Calculated properties

We ran LDA on Ba4B11O20F (space group Cmc2_1) and found that its average volume per atom is 11.6 Å^3/atom. In the lab, it shows a volume of 12.04 Å³/atom (296 K, diffraction).

When skutterudite RhAs3 is calculated with optB86b-vdW, the average volume per atom is 19.3 Å^3/atom. As measured, it has a volume of 18.86 Å³/atom (diffraction).

When NaSc(SeO3)2 (space group Pnma) is calculated with MS2, the average volume per atom is 14.4 Å^3/atom. Measurements on it find a volume of 14.24 Å³/atom (298 K, diffraction).

We ran BEEF-vdW on FePS3 (space group C2/m) and found that its average volume per atom is 21.1 Å^3/atom. Experiment gives it a volume of 19.57 Å³/atom (diffraction).

We ran GGA-PBEsol on CeRhAs (space group Pnma) and found that its average volume per atom is 19.2 Å^3/atom. As measured, it has a volume of 19.92 Å³/atom (diffraction).

When KEuSiS4 (space group P2_1) is calculated with revPBE+D3, the average volume per atom is 24.1 Å^3/atom. Measurements on it find a volume of 24.64 Å³/atom (170 K, diffraction).

We ran HSE06 on B2 RuAl and found that its average volume per atom is 13.1 Å^3/atom. In experiments on RuAl (Pm-3m), the volume is 13.39 Å³/atom (diffraction).

When chalcopyrite AgAlTe2 is calculated with HSE06, the average volume per atom is 30.8 Å^3/atom. Experimentally, it has a volume of 29.31 Å³/atom (diffraction).

When alpha-GaAsO4 is calculated with vdW-DF3-opt2, the average volume per atom is 13.7 Å^3/atom. As measured, it has a volume of 13.61 Å³/atom (173 K, diffraction).

We ran PET-OMat (a learned potential that was trained on PBE), at its own relaxed structure and not DFT's on cubic Laves phase YIr2 and found that its average volume per atom is 18.1 Å^3/atom. In experiments on YIr2 (Fd-3m), the volume is 17.58 Å³/atom (diffraction).

When BaAg2SnS4 (space group I222) is calculated with r²SCAN, the average volume per atom is 25.4 Å^3/atom. Experimentally, BaAg2SnS4 (I222) has a volume of 24.78 Å³/atom (diffraction).

When HgIn2S4 (space group Fd-3m) is calculated with revTPSS, the average volume per atom is 23.5 Å^3/atom. In the lab, HgIn2S4 (Fd-3m) shows a volume of 22.57 Å³/atom (diffraction).